rhombohedral elemental antimony (R-3m, No. 166), +2% [11-20] uniaxial strain, lateral dimensions fixed
functional: PET-OMAD-S (machine-learned potential)
remark: without LO-TO splitting
maximum zone-center phonon frequency (no LO-TO splitting): 135 cm⁻¹
observed: unstrained Sb (R-3m): highest zone-centre phonon 155.8 cm⁻¹ (single crystal, 7 K, femtosecond pump-probe reflectivity)

NbW3S4Se4 (Pm, No. 6)
functional: DFT-r2SCAN
remark: doubtful
density of electronic states g(E) within roughly 0.4 eV on either side of the Fermi level: 0.232 states/eV per atom

ZrSiC2 (P6_3mc, No. 186)
functional: DFT-r2SCAN
D_calc: 4.444 g/cm^3
average nearest-neighbour interatomic distance: 1.954 Å
unit cell dimension a: 3.374 Å
c: 10.87 Å
mean bond length between the Zr site and its 4 nearest neighbours: 2.144 Å

Sn3GeO4 (C2/m), +1.5% uniaxial strain along [001]
functional: rev-vdW-DF2
unit cell dimension a: 5.388 Å
cell length b: 5.376 Å
c: 19.23 Å
D_calc: 5.876 g/cm^3
average nearest-neighbour interatomic distance: 2.137 Å
d_min(Ge–first shell): 1.978 Å

Al2PSb (R3m), +2% biaxial strain in the (0001) plane, other dimensions held
functional: DFT-PBE
strain energy E_s: 8.641 meV per atom
average in-plane stress (tensile positive): 2.730 GPa

Fe3PtCo2 (P4/mmm, No. 123)
functional: DFT-PBE
D_calc: 10.79 g/cm^3
average nearest-neighbour interatomic distance: 2.493 Å
unit cell dimension a: 2.770 Å
c: 9.637 Å
mean bond length between the Co site and its 12 nearest neighbours: 2.563 Å

ordered Ba0.5Ca0.5TiO3 (P4/mmm, No. 123), (001) biaxial strain, ε_∥ = +4.5%, ε_⊥ = 0
functional: PET-MAD-S 1.6 (machine-learned potential)
strain energy E_s: 56.87 meV per atom
average in-plane stress (tensile positive): 14.99 GPa

CdI2-type palladium ditelluride, at p = 2 GPa
functional: DFT-r2SCAN
unit cell dimension a: 4.042 Å
c: 5.130 Å
D_calc: 8.275 g/cm^3
average nearest-neighbour interatomic distance: 2.708 Å
d_min(Te–first shell): 2.708 Å
longest Te–neighbour distance in the first coordination sphere: 2.708 Å
observed: PdTe2 (Cd(OH)2 (C6) type, P-3m1) at ambient pressure: density 8.3 g/cm³ (single crystal, X-ray density); PdTe2 (Cd(OH)2 type, P-3m1) at ambient pressure: a = 4.037, c = 5.126 Å (293 K, X-ray powder diffraction)

LuScSi2O7 (C2, No. 5), ε_biax = +1.6% in the (010) plane
functional: DFT-PBE
hole effective mass m_h* harmonically averaged over directions: 2.208 m_0
strain energy E_s: 5.025 meV per atom
average in-plane stress (tensile positive): 4.079 GPa

sodium ferrite (C2/m, No. 12), ε_biax = +1.5% in the (001) plane
functional: BLYP
remark: doubtful: the gap is so narrow that the bands may be crossed or inverted
calculated band gap: 0.07 eV

CdPtInPb (F-43m, No. 216)
functional: DFT-PBEsol
D_calc: 12.24 g/cm^3
average nearest-neighbour interatomic distance: 3.027 Å
unit cell dimension a: 6.991 Å
mean bond length between the Cd site and its 8 nearest neighbours: 3.027 Å

Si2GeSn (Pm), +3% biaxial strain in the (010) plane
functional: DFT-PBE
cell volume per atom: 26.0 Å³/atom

monoclinic zirconium oxide, ε_biax = +0.75% in the (001) plane
functional: DFT-PBE
remark: doubtful
hole effective mass m_h* harmonically averaged over directions: 2.457 m_0

BAl2P2As (Imm2, No. 44)
functional: DFT-PBE
hole effective mass m_h* harmonically averaged over directions: 0.273 m_0

thallous fluoride (Pm-3m, No. 221)
functional: DFT (LDA)
m_e*: 0.17 m_0

SrCaO2 (R-3m), at 6 GPa
functional: rigid-ion Morse (force field)
remark: without LO-TO splitting
maximum zone-center phonon frequency (no LO-TO splitting): 549 cm⁻¹

VNbO4 (P-4m2, No. 115)
functional: DFT-PBEsol
E_form: -2.42 eV atom⁻¹

CoNi7Al8 (Pmmm, No. 47), ε_biax = +1% in the (001) plane
functional: MACE-MPA-0 (machine-learned potential)
strain energy E_s: 1.321 meV per atom
average in-plane stress (tensile positive): 1.785 GPa

2H-gallium monophosphide, ε_biax = +1% in the (10-10) plane
functional: DFT-PBEsol
c: 6.378 Å
D_calc: 4.107 g/cm^3
average nearest-neighbour interatomic distance: 2.354 Å
d_min(Ga–first shell): 2.354 Å
longest Ga–neighbour distance in the first coordination sphere: 2.379 Å
ε_⊥ (normal to the (10-10) plane): -0.535 %
observed: GaP (P63mc): a = 3.842, c = 6.335 Å (nanostructure, synchrotron X-ray diffraction); unstrained GaP (zincblende, F-43m): density 4.13 g/cm³ (300 K)

ZrCd2 (I4/mmm), +3% biaxial strain in the (001) plane
functional: DFT-PBEsol
unit cell dimension a: 3.212 Å
c: 12.18 Å
D_calc: 8.355 g/cm^3
average nearest-neighbour interatomic distance: 3.022 Å
d_min(Zr–first shell): 3.071 Å
longest Zr–neighbour distance in the first coordination sphere: 3.212 Å

vanadium(III) nitride (P6_3mc, No. 186)
functional: PET-OMat-S (machine-learned potential)
cell volume per atom: 10.9 Å³/atom
observed: VN (Fm-3m): volume 8.82 Å³/atom (293 K, diffraction)

In2GaN2As (P3m1, No. 156), uniaxial strain ∥ [0001]: -2%
functional: DFT-PBE
strain energy E_s: 3.256 meV per atom
uniaxial stress (tension positive): -2.724 GPa

B1 aluminium nitride, +2% [111] uniaxial strain, lateral dimensions fixed
functional: MEAM (force field)
lowest zone-centre optic mode frequency (negative when imaginary): 396.9 cm⁻¹

Ga3AsSb2 (I-4m2, No. 119)
functional: DFT-r2SCAN
lowest zone-centre optic mode frequency (negative when imaginary): 49.17 cm⁻¹